Compound; Space group; System; Theory; Remark; Result; measured
GeIn2O6Zn; #148; -; SevenNet-l3i5 (machine-learned potential); -; wavenumber of the lowest-lying optical phonon at the Brillouin zone centre (negative if imaginary) 104.0 cm-1; -
GaN6Sc5; #187; +3% uniaxial deformation along [0001]; HSE06; -; calculated E_gap 2.09 eV; -
CaH4ZnO4; -; sheet, +1% biaxial strain in its plane; rev-vdW-DF2; doubtful; directionally averaged hole effective mass (harmonic mean) 1.267 mₑ; -
BMo2PW2; #4; +0.5% uniaxial deformation along [100]; optB88-vdW; -; calculated E_gap 0.00 eV; -
Co2GeSi; #123; +2% [110] uniaxial strain, lateral dimensions fixed; r²SCAN; -; "N(E) within ~0.2 eV of EF 0.209 states/eV per atom; ⟨vF⟩ 7.422 10⁵ m/s; near-EF spin polarization 26.95 %; maximum local spin moment 0.975 μ_B"; -
2H-Si; -; +2.4% [1-100] uniaxial strain, lateral dimensions fixed; GW (G0W0 from PBE); -; calculated E_gap 0.77 eV; unstrained Si (4-layer polytype, P63/mmc): band gap 1.2 eV (optical transmission)
beta-BeO; -; biaxially strained by +2% in the (001) plane, cell otherwise fixed; PBE; -; "energy relative to the unstrained structure 7.915 meV/atom; average in-plane stress (tensile positive) 8.440 GPa"; -
C4TaTi2V; #12; -3% equibiaxial strain in (001); PBEsol; -; "maximum first-shell Ti–neighbour separation r_max 2.212 angstrom; perpendicular strain ε⊥ along the (001) normal 1.673 %"; -
Na2NbNO6; R32; at 2.5 GPa; PBEsol; -; calculated direct gap Eg,dir 2.000 eV; -
TiWN; P31m; -1.2% biaxial strain in the (0001) plane; PET-MAD-S 1.6 (machine-learned potential); -; "energy relative to the unstrained structure 3.866 meV/atom; average in-plane stress (tensile positive) -4.238 GPa"; -
Ge3Sn; #156; -; MACE-MPA-0 (machine-learned potential); -; cell volume per atom 26.2 Å3/atom; -
ScGaGeO; R-3m; -; r²SCAN; -; "mass density 5.119 g/cm^3; mean NN distance 2.176 angstrom; unit-cell edge length a 3.823 angstrom; cell length c 31.26 angstrom; average first-shell bond length around the Ga site 1.882 angstrom"; -